YSc2AlN4 in Cm, (010) surface, 7.9 Å film by revPBE => computed smallest direct gap 0.580 eV
(11-20)-oriented rhombohedral ScAlSb2 surface in R3m, no. 160, 4.5 Å thick by hybrid DFT (HSE06) (remark: doubtful: the cells may differ in a second way, such as a distortion that only some of them made, so their differences needn't come from the stated change) => computed smallest direct gap 1.687 eV
(11-20)-oriented trigonal InGaAs2 surface in P3m1, no. 156, 6.2 Å thick by DFT (r2SCAN) => computed smallest direct gap 1.535 eV; vs expt.: bulk Ga0.5In0.5As (alloy, F-43m): band gap = 0.81 eV
monoclinic Pb2SSe in C2/m, no. 12 by HSE06@PBE => computed smallest direct gap 0.481 eV; vs expt.: PbS0.5Se0.5 (alloy, Fm-3m): band gap = 0.33 eV (300 K)
BaSrPI in R3m, (11-20) surface, 9.2 Å film by HSE06@PBE => computed smallest direct gap 1.973 eV
monoclinic SnGeS2 in P2_1/m, no. 11, two-dimensional (2D) nanosheet, 1 layer thick by DFT-LDA => computed smallest direct gap 1.384 eV
zinc-blende AlP in F-43m, (110) surface, 5.8 Å film by HSE06@PBE => computed smallest direct gap 1.295 eV; vs expt.: bulk AlP (F-43m): smallest direct gap = 3.6 eV (298 K, at zone centre)
Ga3Al2P5 in R3m, (11-20) surface, 7.8 Å film by HSE06+D3(BJ) => computed smallest direct gap 2.382 eV
orthorhombic GeSiO4 in Cmmm, no. 65 by PBE0@PBE => computed smallest direct gap 5.804 eV
(11-20)-oriented rhombohedral B2NP surface in R3m, no. 160, 7.3 Å thick by DFT (PBEsol) (remark: doubtful: the gap is so narrow that the bands may be crossed or inverted) => computed smallest direct gap 0.771 eV
(110)-oriented chalcopyrite ZnSnAs2 surface, 6.2 Å thick by hybrid DFT (HSE06) => computed smallest direct gap 1.022 eV; vs expt.: bulk ZnSnAs2 (I-42d): band gap = 0.7 eV
monoclinic HfTiAs2Br2 in Pm, no. 6, two-dimensional (2D) nanosheet, 1 layer thick by DFT-LDA => computed smallest direct gap 1.219 eV